Calculated properties

According to SOGGA, CaGa2Bi2O7 [R32] (remark: doubtful: it includes the strain energy of another functional's geometry) has a formation energy of -1.76 eV atom⁻¹.
According to r²SCAN, Al3NAs2 [#119] (biaxially strained by +4.5% in the (001) plane) has a mean atomic volume of 18.3 Å3/atom.
According to PBEsol, ScSi2 (scandium disilicide) [#141] has a c-axis resistivity scaling figure of merit (ρ_0λ) of 8.805 10⁻¹⁶ Ω m².
According to PBEsol, Li6AsBi [#187] (remark: doubtful: the gap is so narrow that the bands may be inverted) has a hole effective mass m_h* harmonically averaged over directions of 0.281 mₑ.
At the PET-OMAD-S (machine-learned potential) level, ScAl2N3 [#119] shows an incompressibility of 175 GPa.
According to LDA, CaAl2ZrO6 [#146] has a hole effective mass m_h* harmonically averaged over directions of 1.775 mₑ.
At the mBJ level, Mg4CdS5 [#119] shows a hole effective mass m_h* harmonically averaged over directions of 1.169 mₑ.
At the PET-OMAD-S (machine-learned potential) level, ScZr5 [#189] shows a G_VRH of 34.44 GPa, a Young's modulus (Voigt–Reuss–Hill average) of 90.69 GPa, an elastic stiffness c11 of 127.5 GPa, an elastic stiffness c12 of 56.77 GPa, an elastic stiffness c13 of 56.46 GPa and an elastic stiffness c33 of 149.7 GPa.
At the r²SCAN level, YZrAs2 [R-3m] (on the lattice of YZrP2) shows a density of states within about 0.2 eV of the Fermi energy of 0.378 states/eV per atom and a mean magnitude of the group velocity on the Fermi surface of 6.441 10⁵ m/s.
According to PBEsol, PtIrAl2 [I-4m2] has a lowest Γ-point phonon frequency excluding acoustic modes (imaginary reported as negative) of 101.7 cm^-1.
According to MACE-MPA-0 (machine-learned potential), Na2TiCrSe4 [P2/m] has a formation energy of -0.99 eV atom⁻¹.
At the SOGGA11 level, FePb [#65] shows a magnetization M of 1.12 μB/atom.
According to HSE06+D3(BJ), NbTiSSe3 [#156] has a formation energy of -1.13 eV atom⁻¹.
At the r²SCAN level, CaPtLi2 [#123] (using the CaPtAu2 cell parameters) shows a lowest Γ-point phonon frequency excluding acoustic modes (imaginary reported as negative) of -72.57 cm^-1.
According to HSE06, Zn2SnGeP4 [#82] ([100], [001] shear strain component = +2.4%) has a theoretical VBM–CBM gap of 1.75 eV.
According to r²SCAN, Hf3NbPdIn [#6] (remark: doubtful: the cell and its end members may not have kept one structure) has an excess enthalpy over a mechanical mixture of Cmmm Nb4PdIn and Cmmm Hf4PdIn of 51.27 meV/atom.
At the r²SCAN level, Au2Cu3 [#139] shows a formation energy of -0.03 eV atom⁻¹.
At the PBEsol level, TiSiS4 [I41/amd] shows an elastic stiffness c33 of 261.6 GPa, an elastic stiffness c44 of 51.14 GPa, a highest phonon frequency at q = 0 for the cell used in the calculation of 587.7 cm^-1, a ν (Hill average) of 0.287, a v_L (polycrystal) of 7.164 km/s and an aggregate shear-wave velocity V_S of 3.913 km/s.
According to vdW-DF-cx, Au3In [#123] has a mean atomic volume of 18.5 Å3/atom. Experiment gives Au3In (Pmmn) a volume of 17.98 Å³/atom (diffraction).
At the HSE06 level, IrAgCu2 [Pmm2] (remark: without LO-TO splitting) shows a top zone-centre optical mode of 210 cm^-1.
At the r²SCAN level, YNbO4 (yttrium niobate) [#13] (remark: without LO-TO splitting) shows a top zone-centre optical mode of 805 cm^-1. In experiments on YNbO4 (M fergusonite (monoclinic), C2/c), the highest zone-centre phonon is 815 cm⁻¹ (powder, Raman-active modes only, Raman spectroscopy).
At the PET-MAD-S 1.6 (machine-learned potential) level, KLaPbF6 [#143] shows a mean atomic volume of 15.5 Å3/atom.
According to GFN1-xTB (tight binding), SnSi6C7 [#160] has a hole effective mass m_h* harmonically averaged over directions of 1.599 mₑ.
According to MACE-MPA-0+D3(BJ) (machine-learned potential), MgS2 [#205] has a mean atomic volume of 18.7 Å3/atom.
According to PET-OMat-S (machine-learned potential), WRuAl2 [#38] (remark: without LO-TO splitting) has a top zone-centre optical mode of 393 cm^-1.
According to r2SCAN+SOC, Ca2RhAgGa [Imm2] (on the lattice of Ca2RhCuGa) has a density of states within about 0.2 eV of the Fermi energy of 0.431 states/eV per atom.
According to HISS, TiIr [P4/mmm] has a mean atomic volume of 14.6 Å3/atom. As measured, it has a volume of 15.21 Å³/atom (diffraction).
At the WC level, Ge3Si5 [#160] (+1.6% strain applied along the [0001] axis) shows a theoretical VBM–CBM gap of 0.30 eV.
At the Stillinger-Weber (force field) level, Hg5S4Te [I-4] shows an elastic stiffness c44 of 26.28 GPa, a ν (Hill average) of 0.345, a v_L (polycrystal) of 3.405 km/s, an aggregate shear-wave velocity V_S of 1.658 km/s and a Θ_D (elastic) of 185.7 K.
According to PBEsol, Ru3As7P5 [#1] has a mean atomic volume of 17.3 Å3/atom.
According to v2-sregTM, ZnSc2O4 spinel has a theoretical smallest valence-to-conduction band gap at the same k-point of 3.216 eV.
At the GFN1-xTB (tight binding) level, InAlP2 [P-4m2] (+3% biaxial strain in the (001) plane) shows a mean atomic volume of 24.2 Å3/atom.